PbSrNb2O6 (I-42m), (100) surface, 8.6 Å film by DFT (r2SCAN) -> DOS within ~0.2 eV of E_F 0.248 states/eV per atom
face-centered cubic Cu (111), 8.4-Å-thick slab by DFT-LDA (remark: doubtful: it includes the strain energy of another functional's geometry) -> E_surf 1.77 J/m2 [experiment: Cu (Fm-3m): mean surface energy = 1.72 J/m² (solid at melting point)]
Nb1 S3 Se1 W1, neutral W vacancy in a sheet, 36-atom host supercell, chemical potentials taken from the elemental phases by PET-OMat-S (machine-learned potential) -> formation enthalpy 5.40 eV
δ-TiN (001), 10.6-Å-thick slab by SCAN -> computed E_g 0.00 eV [experiment: bulk TiN (rock-salt (B1), Fm-3m): band gap = 0 eV (a metal, no gap)]
O4 W1 Zn1, film, in (001) orientation,, ca. 7 Å thick by hybrid DFT (HSE06) -> ionization potential 8.75 eV
trigonal Al5 Ga1 N6 (10-10) (P31m, #157), 9.4-Å-thick slab by DFT (PBE) -> E_surf 2.20 J/m2
monoclinic Br4 La1 Nd1 (C2/m, #12), atomically thin sheet, layer count 1 by PBE+D3(BJ) -> highest spin magnetic moment among all atomic sites 3.460 μ_B
Mg3Zn2O5 (R-3m), Sb substituting for Mg (site 2 of 2), 1 in 12 by DFT (PBE) -> substitutional energy 7.08 eV
monoclinic Bi4 Ge1 Se8 Sn1 (Cm, #8), atomically thin sheet, layer count 1 by hybrid DFT (HSE06) (remark: doubtful) -> ionization potential 5.89 eV
E-phase TiNiSi by DFT (PBEsol) -> volume 12.8 Å³ per atom [experiment: volume = 13.19 Å³/atom (diffraction)]
orthorhombic As1 Mg3 Sb1 (Cmme, #67) by PBEsol+D3(BJ) -> volume 24.8 Å³ per atom
delafossite AgInO2 (R-3m, #166), Zn substituting for Ag, site fraction 1/7 by DFT (PBEsol) -> a 3.291 Å, lattice parameter c 18.71 Å, mean distance between the dopant and its 2 nearest neighbours 1.846 Å, relative change in volume per atom 0.368 %